Simulation summary

* orthorhombic ZnSb in Pbca, +2% uniaxial strain along [100]: r2SCAN volume per atom 24.7 Å3/atom; vs experiment: unstrained ZnSb (Pbca): volume 24.41 Å³/atom (diffraction)
* ordered Ge0.125Si0.875 in Amm2, (100) plane strained biaxially by +1%: GFN1-xTB (tight binding) volume per atom 22.6 Å3/atom